DFT (r2SCAN) predicts that Tb5Mg24 (space group I-43m) has a volume of 24 Å³/atom.

DFT (r2SCAN) gives Ag$_{3}$GeO$_{4}$ (space group P$\bar{4}$3n, cubic) a volume of 14 Å³/atom.

r²SCAN+U predicts that GdFeO3-type VTbO$_{3}$ has a volume of 11 Å³/atom.

r²SCAN+rVV10 predicts that Sr3In2 (space group I4/mmm) has a volume of 37 Å³/atom.

DFT (r2SCAN) gives double perovskite OsFeCa$_{2}$O$_{6}$ a volume of 11 Å³/atom.

r²SCAN+U gives Fe11Ti5O24 (space group P1) a volume of 10 Å³/atom.

DFT (r2SCAN) predicts that Mg4PdGa2 (space group Cmmm) has a volume of 19 Å³/atom.

hybrid DFT (HSE06) predicts that Bi$_{2}$Ge$_{3}$O$_{9}$ (space group P6$_{3}$/m, hexagonal) has a volume of 15 Å³/atom. As measured, it has a volume of 14.86 Å³/atom (diffraction).

hybrid DFT (HSE06) predicts that Cd3Te2S (space group Cc) has a volume of 32 Å³/atom.

r²SCAN+rVV10 gives BiDy$_{3}$O$_{4}$Cl$_{4}$ (space group P4mm, tetragonal) a volume of 17 Å³/atom.

r²SCAN+D4 predicts that α-Bi2O2(SeO3) (space group Aem2) has a volume of 16 Å³/atom. Measurements on it find a volume of 15.91 Å³/atom (293 K, diffraction).

DFT (r2SCAN) predicts that CuKS (space group Pnma, orthorhombic) has a volume of 29 Å³/atom.

DFT (r2SCAN) gives Sn$_{4}$KSe$_{8}$ (space group R$\bar{3}$m, rhombohedral) a volume of 33 Å³/atom.

HSE06+D3 gives ZrTeSe (space group P3m1, trigonal) a volume of 26 Å³/atom.

r²SCAN+rVV10 gives In$_{2}$Sc$_{4}$O$_{9}$ (space group P$\bar{1}$, triclinic) a volume of 12 Å³/atom.

r²SCAN+U gives VSb$_{2}$O$_{5}$ (space group Pnma, orthorhombic) a volume of 15 Å³/atom. As measured, VSb2O5 (Pnma) has a volume of 14.77 Å³/atom (diffraction).